First-principles data

Q: What does RPBE give for a sheet of α-germanium selenide (space group Pnma, no. 62) (3L)?
A: The electron affinity is 3.43 eV.
When GeSe (Pnma) is measured, the electron affinity is 4.27 eV (ionisation energy less the band gap).

Q: What does DFT (LDA) give for a neutral nickel vacancy (V_{Ni}) in CoNiSi4 (cobalt nickel silicide) (space group R-3m, no. 166) (calculated in a cell of 24 atoms)?
A: The density of states within about 0.4 eV of the Fermi level is 0.257 states/eV per atom.